- ScAlP2 (space group P3m1), at 2 GPa: DFT-PBE volume per atom 23 Å³ per atom
- AuPb2Sn2 (space group Ccc2), +1% biaxial strain in the (001) plane: MACE-MPA-0 (machine-learned potential) volume per atom 28 Å³ per atom
- TiYO3 (space group P3m1), at 5 GPa: DFT-PBE volume per atom 12 Å³ per atom [measured: TiYO3 (Pnma) at ambient pressure: volume = 11.47 Å³/atom (127 K, diffraction)]
- ordered Cd0.75Zn0.25S0.5Se0.5 (space group Pm), -2.4% biaxial strain in the (001) plane: Stillinger-Weber (force field) volume per atom 24 Å³ per atom
- A15 Mo3Si (space group Pm-3n): MACE-MPA-0 (machine-learned potential) volume per atom 15 Å³ per atom [measured: volume = 14.61 Å³/atom (diffraction)]
- Ga7P4As2Sb (space group Cm): GFN1-xTB (tight binding) volume per atom 24 Å³ per atom
- Cu2ZnSiO4 (space group P-3m1): DFT-PBEsol volume per atom 11 Å³ per atom
- TaSiCSn (space group Pmm2), at 10 GPa: PET-OMat-S (machine-learned potential) volume per atom 16 Å³ per atom